| Crystal | Space group | System | Method | Remark | Result | observed |
|---|---|---|---|---|---|---|
| HfVN2 | P4/mmm | - | PET-OMat-S (machine-learned potential) | not the ground state | single-crystal elastic constant C44 93.47 GPa; Poisson's ratio (Voigt–Reuss–Hill average) 0.265; longitudinal wave velocity of the polycrystalline aggregate 6.404 km s⁻¹; transverse sound velocity v_t of the polycrystalline aggregate 3.620 km s⁻¹; Debye temperature from elastic wave velocities 547.0 K | - |
| Gd2YO2 | I4/mmm | - | MACE-MPA-0 (machine-learned potential) | - | single-crystal elastic constant C44 17.68 GPa; Poisson's ratio (Voigt–Reuss–Hill average) 0.305; longitudinal wave velocity of the polycrystalline aggregate 4.127 km s⁻¹; transverse sound velocity v_t of the polycrystalline aggregate 2.187 km s⁻¹; Debye temperature from elastic wave velocities 246.7 K | - |
| Ga2NP | P-4m2 | - | MACE-MPA-0 (machine-learned potential) | - | single-crystal elastic constant C44 43.43 GPa; Poisson's ratio (Voigt–Reuss–Hill average) 0.306; empirical-model Hv 5.371 GPa; longitudinal wave velocity of the polycrystalline aggregate 5.176 km s⁻¹; transverse sound velocity v_t of the polycrystalline aggregate 2.735 km s⁻¹; Debye temperature from elastic wave velocities 360.5 K | - |
| Ti3Co3GeSi2 | P-6 | - | SevenNet-0 (machine-learned potential) | - | single-crystal elastic constant C44 66.68 GPa | - |
| NbN | Fm-3m | using the HfN cell parameters | DFT (PBEsol) | - | single-crystal elastic constant C44 72.98 GPa; Poisson's ratio (Voigt–Reuss–Hill average) 0.303; longitudinal wave velocity of the polycrystalline aggregate 6.959 km s⁻¹; transverse sound velocity v_t of the polycrystalline aggregate 3.702 km s⁻¹; Debye temperature from elastic wave velocities 548.5 K | unstrained NbN (Fm-3m): C44 117 GPa (295 K, neutron scattering), Poisson's ratio 0.26 (sound velocity), Debye temperature 363 K (calorimetric, heat capacity); unstrained NbN (hexagonal epsilon-NbN, P63/mmc): longitudinal speed of sound 8.77 km/s (ceramic, 300 K, ultrasonic interferometry), transverse speed of sound 4.91 km/s (ceramic, 300 K, ultrasonic interferometry) |
| CrFePd6 | I4mm | - | SevenNet-0 (machine-learned potential) | - | single-crystal elastic constant C44 72.89 GPa; Poisson's ratio (Voigt–Reuss–Hill average) 0.375; longitudinal wave velocity of the polycrystalline aggregate 4.699 km s⁻¹; transverse sound velocity v_t of the polycrystalline aggregate 2.101 km s⁻¹; Debye temperature from elastic wave velocities 287.3 K | - |
| Ru4PbSi3 | R3 | - | PET-OMAD-S (machine-learned potential) | - | single-crystal elastic constant C44 79.59 GPa; Poisson's ratio (Voigt–Reuss–Hill average) 0.315; longitudinal wave velocity of the polycrystalline aggregate 5.294 km s⁻¹; transverse sound velocity v_t of the polycrystalline aggregate 2.753 km s⁻¹; Debye temperature from elastic wave velocities 376.9 K | - |
| chalcopyrite LiInS2 | I-42d | - | PET-OMat-S (machine-learned potential) | - | single-crystal elastic constant C44 26.01 GPa; Poisson's ratio (Voigt–Reuss–Hill average) 0.295; longitudinal wave velocity of the polycrystalline aggregate 4.265 km s⁻¹; transverse sound velocity v_t of the polycrystalline aggregate 2.299 km s⁻¹; Debye temperature from elastic wave velocities 267.4 K | - |
| ordered Ba0.8Ca0.2O | I4/mmm | - | rigid-ion Morse (force field) | - | single-crystal elastic constant C44 19.45 GPa | - |
| Pb | Fm-3m | - | DFT (PBEsol) | - | single-crystal elastic constant C44 19.95 GPa | C44 14.9 GPa (single crystal) |
| TaWMo2N4 | P3m1 | - | PET-OMat-S (machine-learned potential) | - | single-crystal elastic constant C44 268.2 GPa; Poisson's ratio (Voigt–Reuss–Hill average) 0.244; longitudinal wave velocity of the polycrystalline aggregate 7.123 km s⁻¹; transverse sound velocity v_t of the polycrystalline aggregate 4.145 km s⁻¹; Debye temperature from elastic wave velocities 629.2 K | - |
| AlBNSb | P-6m2 | - | PET-MAD-S 1.6+D3(BJ) (machine-learned potential) | - | single-crystal elastic constant C44 0.88 GPa | - |